Computed values

Task: estimate the HSE result for a neutral Ge-site vacancy (VGe) (site 1 of 3) in PtCu3La2Ge4 [P-4m2] (30-site supercell).
Answer: DOS within ~0.4 eV of EF 0.346 states/eV per atom

Task: estimate the HSE result for hexagonal La2O3.
Answer: V/N 16.3 Å^3/atom
Experimentally, La2O3 (Ia-3) has a volume of 18.62 Å³/atom (diffraction).

Task: estimate the HSE result for the (11-20) surface of Ca2MgO3 [P-3m1] (6.5 Å film).
Answer: average nearest-neighbor distance ⟨dNN⟩ 2.107 angstrom, z_max − z_min of the slab's atomic positions 5.005 angstrom and shortest interatomic distance 1.981 angstrom

Task: estimate the r²SCAN result for a neutral N-site vacancy (VN) (site 2 of 3) in Ga4N3As [Pmn2_1] (relative to the pure elements, supercell of 32 atoms).
Answer: E_f 3.16 eV

Q: What does vdW-DF-cx give for the (110) surface of Pd3CuZn [Cmcm] (7.9 Å film)?
A: The work function is 4.85 eV.

Q: What does GGA-PBEsol give for TiSiO4 [P6_3mc] (remark: doubtful: the cell and its end members may not have kept one structure)?
A: The mixing enthalpy with respect to P63/mmc SiO2 and P63/mmc TiO2 is -2.789 meV per atom.

Task: estimate the GGA-PBEsol result for the (11-20) surface plane of VTi3C2P2 [P3m1] (slab thickness = 4.7 Å).
Answer: E_surf 2.68 J m⁻²

Task: estimate the r²SCAN result for a neutral O interstitial in Ba6Ga5N [R-3c] (24-atom cell) (remark: doubtful: the average over energy may be far from the value at the Fermi level itself, and can even change the other way).
Answer: DOS within ~0.4 eV of EF 0.343 states/eV per atom

Q: What does r2SCAN+SOC give for the (101) surface plane of Ag5ZrMg4 [P4/mmm] (slab thickness = 12.4 Å) (remark: doubtful: it includes the strain energy of another functional's geometry)?
A: The E_surf is 1.21 J m⁻².

Q: What does HISS+SOC give for a thin film exposing the (010) face of AlScO3 (film thickness ~8 Å, plane indexed on the ordered lattice, Y replacing the outermost Sc atoms)?
A: The CBM depth below vacuum is 1.13 eV.

Q: What does r2SCAN+D3(BJ) give for a Cl-on-Br substitution (Cl_{Br}) in VBr2I [Cmcm] (on 1 of 16 sublattice sites) (remark: doubtful: the cells may differ in a second way, such as a distortion that only some of them made, so their differences needn't come from the stated change)?
A: The DOS within ~0.4 eV of EF is 0.337 states/eV per atom and the spin polarization ratio near the Fermi energy is 99.26 %.

Task: estimate the r²SCAN result for a Cu-on-Pd substitution (CuPd) (site 5 of 7) in Ag3Pd13 [Amm2] (on 1 of 26 sublattice sites).
Answer: a-axis length 7.799 angstrom, unit-cell parameter b 7.920 angstrom, unit cell dimension c 7.896 angstrom, average of the 12 shortest interatomic distances from the doping site 2.749 angstrom and lattice volume change on a per-atom basis -0.573 %

Task: estimate the LDA result for Bi substituting for Te (site 6 of 7) in Mo3VSeTe7 [P3m1] (1 in 21) (remark: doubtful: the moment doesn't fit the electron count, so bands are partly filled on this k-mesh).
Answer: net spin magnetization integrated over the cell 3.038 μ_B and maximum site-projected spin moment 0.877 μ_B

Task: estimate the GGA-PBEsol result for Sn2AgAs3 [Cc].
Answer: shortest interatomic distance 2.512 angstrom

Q: What does r²SCAN give for the (100) surface of V5Al3 [I4/mmm] (3.7 Å film)?
A: The average nearest-neighbor distance ⟨dNN⟩ is 2.503 angstrom, the z_max − z_min of the slab's atomic positions is 2.738 angstrom and the shortest interatomic distance is 2.396 angstrom.

Task: estimate the N12 result for a Ge-on-Ga substitution (GeGa) (14-fold site) in Ga4PtIr3 [P4/mmm] (on 1 of 16 sublattice sites) (remark: doubtful: it includes the strain energy of another functional's geometry).
Answer: substitution energy E_sub 0.65 eV

Task: estimate the GGA-PBEsol result for Hg substituting for In (4-fold site) in a sheet of ZnIn2S4 (1 in 8) (remark: doubtful).
Answer: work function 5.66 eV

Task: estimate the GGA-PBEsol result for the (110) surface of Ti3IrRh2 [P4/mmm] (8.2 Å film).
Answer: work function 4.39 eV

Q: What does GAM give for the neutral Br self-interstitial (Br_{i}) in ordered AlTeCl0.5Br0.5 [Cm] (relative to the pure elements, supercell of 36 atoms) (remark: doubtful: it includes the strain energy of another functional's geometry)?
A: The E_f is 0.97 eV.

Q: What does GGA-PBEsol give for Ta4N5 [I4/m]?
A: The DOS within ~0.4 eV of EF is 0.200 states/eV per atom.

Q: What does HSE give for neutral C in an interstitial position (C_{i}) in NbKO3 [Amm2] (relative to the pure elements, supercell of 30 atoms)?
A: The E_f is 5.12 eV.

Q: What does r²SCAN give for the (101) surface plane of TlKSe2 [I4/mcm] (slab thickness = 13.2 Å)?
A: The theoretical Eg^dir is 1.548 eV.

Q: What does CAM-B3LYP give for a K-on-Bi substitution (KBi) in Bi2Si3O9 [P6_3/m] (on 1 of 4 sublattice sites)?
A: The theoretical energy gap between occupied and unoccupied states is 5.163 eV.

Task: estimate the BEEF-vdW result for orthorhombic PtSi [Pnma].
Answer: DOS within ~0.4 eV of EF 0.271 states/eV per atom

Q: What does r²SCAN give for Bi2GaBa7O2 [I4/mmm]?
A: The heat of formation is -1.53 eV atom⁻¹.

Task: estimate the r²SCAN result for neutral B in an interstitial position (B_{i}) in Cu2TiGe [P4/mmm] (32-site supercell).
Answer: DOS within ~0.4 eV of EF 0.462 states/eV per atom

Task: estimate the HSE03 result for a neutral Y vacancy (site 2 of 3) in Y5CN4 [R-3m] (30-atom cell).
Answer: DOS within ~0.4 eV of EF 0.299 states/eV per atom

Q: What does r2SCAN+rVV10 give for a Te-on-In substitution (TeIn) in pyrochlore-type In2Si2O7 (on 1 of 8 sublattice sites)?
A: The substitution energy E_sub is 5.74 eV.

Q: What does HSE give for the (010) surface plane of ordered Mg0.4Cd0.4Hg0.2S [Cm] (slab thickness = 6.1 Å)?
A: The ionization potential is 6.54 eV.

Task: estimate the HSE result for a neutral O vacancy in Sc3InO2 [Pmmn] (24-atom cell, from the pure elements) (remark: doubtful: it includes the strain energy of another functional's geometry).
Answer: E_f 6.21 eV

Q: What does HSE give for the (100) surface of Au2AgIn [I-4m2] (4.1 Å film)?
A: The theoretical bandgap is 0.00 eV.

Q: What does r²SCAN give for a neutral V vacancy in VRh7 [Fm-3m] (32-atom cell)?
A: The DOS within ~0.4 eV of EF is 1.034 states/eV per atom.